Calculations on Be₃ZnSe₄ (I4̄2m, No. 121) with HSE06 hybrid DFT yield a calculated E_g^dir of 3.54 eV.
With HSE06 hybrid DFT, we obtain for In2SnSe (I-42d) a calculated E_g^dir of 0.13 eV and a calculated energy gap including spin-orbit interaction of 0.00 eV.
Calculations on Sn₂InNa (P2₁2₁2₁, No. 19) with HSE06 hybrid DFT yield a calculated E_g^dir of 0.76 eV.
With HSE06 hybrid DFT, we obtain for CaTi4N6 (Cmcm) a calculated E_g^dir of 1.55 eV, a crystallographic density D_x of 4.54 g cm⁻³ and an energy relative to competing phases of 12 meV per atom.
Calculations on CeSr₂O₄ (Pbam, No. 55) with HSE06 hybrid DFT yield a calculated E_g^dir of 4.27 eV.
Calculations on GdLiCl₄ (I4₁/a, No. 88) with HSE06 hybrid DFT yield a calculated E_g^dir of 5.82 eV and a calculated energy gap including spin-orbit interaction of 5.61 eV.
Calculations on Al₄PbO₈ (C2/m, No. 12) with HSE06 hybrid DFT yield a calculated E_g^dir of 4.10 eV, a crystallographic density D_x of 5.21 g cm⁻³ and an energy relative to competing phases of 63 meV per atom.
Calculations on ZnLaSbO (P4/nmm, No. 129) with r2SCAN meta-GGA yield a calculated E_g^dir of 0.21 eV.
With HSE06 hybrid DFT, we obtain for CdMgPo₂ (R3m, No. 160) a calculated E_g^dir of 0.88 eV.
Calculations on Ag₅YBa₂Se₆ (C2/m, No. 12) with HSE06 hybrid DFT yield a calculated E_g^dir of 2.03 eV.
Calculations on Ga₂Ca₃P₄ (C2/c, No. 15) with HSE06 hybrid DFT yield a calculated E_g^dir of 1.78 eV, a calculated energy gap including spin-orbit interaction of 1.67 eV, a crystallographic density D_x of 3.16 g cm⁻³ and an energy relative to competing phases of -1 meV per atom. In experiments on it, the density is 3.174 g/cm³ (monoclinic, single crystal, 200 K, X-ray density).
With r2SCAN+U, we obtain for Mo₂MgO₅ (Cmcm, No. 63) a calculated E_g^dir of 1.71 eV.
With HSE06 hybrid DFT, we obtain for Cu₃YTe₃ (R3̄, No. 148) a calculated E_g^dir of 1.79 eV and a calculated energy gap including spin-orbit interaction of 1.05 eV. Experimentally, Cu3YTe3 (trigonal, P-3) has a band gap of 0.72 eV (thermal gap from conductivity).
With HSE06 hybrid DFT, we obtain for 2H-WSe₂ a calculated E_g^dir of 1.93 eV. Experimentally, WSe2 (P63/mmc) has a smallest direct gap of 1.69 eV (0 K, reflectance of the A exciton).
With HSE06+D3, we obtain for Hg2Ge2AsP3 (C2) a calculated E_g^dir of 0.79 eV, a crystallographic density D_x of 6.70 g cm⁻³ and an energy relative to competing phases of 15 meV per atom.
With HSE06 hybrid DFT, we obtain for Li5AlO4 (Pmmn) a calculated E_g^dir of 6.81 eV.
With HSE06 hybrid DFT, we obtain for CdTmCsTe₃ (Cmcm, No. 63) (remark: 4f levels left out) a calculated E_g^dir of 2.27 eV. Experimentally, it has a band gap of 2.01 eV (orthorhombic).
Calculations on skippenite (Bi₂TeSe₂) (R3̄m, No. 166) with HSE06 hybrid DFT yield a calculated E_g^dir of 1.19 eV. In the lab, Bi2TeSe2 (alloy, R-3m) shows a band gap of 0.25 eV (ARPES at 10-80 K).
With HSE06 hybrid DFT, we obtain for paraelectric Ta₂Bi₂SrO₉ (I4/mmm, No. 139) a calculated E_g^dir of 4.02 eV, a crystallographic density D_x of 8.94 g cm⁻³ and an energy relative to competing phases of 29 meV per atom. Experiment gives Ta2Bi2SrO9 (Cmc21) a band gap of 3.94 eV (photoconductivity) and a density of 8.801 g/cm³ (from XRD lattice parameters).
Calculations on hexagonal Bi₂Ge₂Te₅ with HSE06 hybrid DFT yield a calculated E_g^dir of 1.09 eV.
Calculations on LiSO₃F (C2/m, No. 12) with HSE06 hybrid DFT yield a calculated E_g^dir of 8.20 eV.
With HSE06 hybrid DFT, we obtain for TaBr₄Cl (P1̄, No. 2) a calculated E_g^dir of 3.30 eV, a calculated energy gap including spin-orbit interaction of 3.18 eV, a crystallographic density D_x of 3.72 g cm⁻³ and an energy relative to competing phases of 2 meV per atom.
Calculations on Ta₃ScNa₆Si₆O₂₄ (P1, No. 1) with HSE06 hybrid DFT yield a calculated E_g^dir of 5.57 eV.
With HSE06 hybrid DFT, we obtain for SnTiO₄ (Cmm2, No. 35) a calculated E_g^dir of 3.57 eV and a calculated energy gap including spin-orbit interaction of 3.57 eV.
Calculations on Sn(SO4)2 (C2/c) with r2SCAN+rVV10 yield a calculated E_g^dir of 3.81 eV.
Calculations on HfMgO₃ (R3c, No. 161) with HSE06 hybrid DFT yield a calculated E_g^dir of 6.94 eV.
With HSE06 hybrid DFT, we obtain for cubic TiCs₂I₆ a calculated E_g^dir of 1.82 eV.
Calculations on Na₃LuP₂O₈ (C2/m, No. 12) with r2SCAN0 yield a calculated E_g^dir of 7.94 eV, a crystallographic density D_x of 4.27 g cm⁻³ and an energy relative to competing phases of -7 meV per atom.
Calculations on MnCsH₃ (R3̄m, No. 166) with HSE06 hybrid DFT yield a calculated E_g^dir of 2.03 eV and a calculated energy gap including spin-orbit interaction of 2.03 eV.
Calculations on Au₂BaSiS₄ (I222, No. 23) with HSE06 hybrid DFT yield a calculated E_g^dir of 2.44 eV, a calculated energy gap including spin-orbit interaction of 1.86 eV, a crystallographic density D_x of 5.69 g cm⁻³ and an energy relative to competing phases of 28 meV per atom.
With HSE06 hybrid DFT, we obtain for MgS (F-43m) a calculated E_g^dir of 4.57 eV.
Calculations on TaLu₃O₇ (C222₁, No. 20) with r2SCANh yield a calculated E_g^dir of 4.93 eV, a calculated energy gap including spin-orbit interaction of 4.71 eV, a crystallographic density D_x of 9.71 g cm⁻³ and an energy relative to competing phases of 11 meV per atom.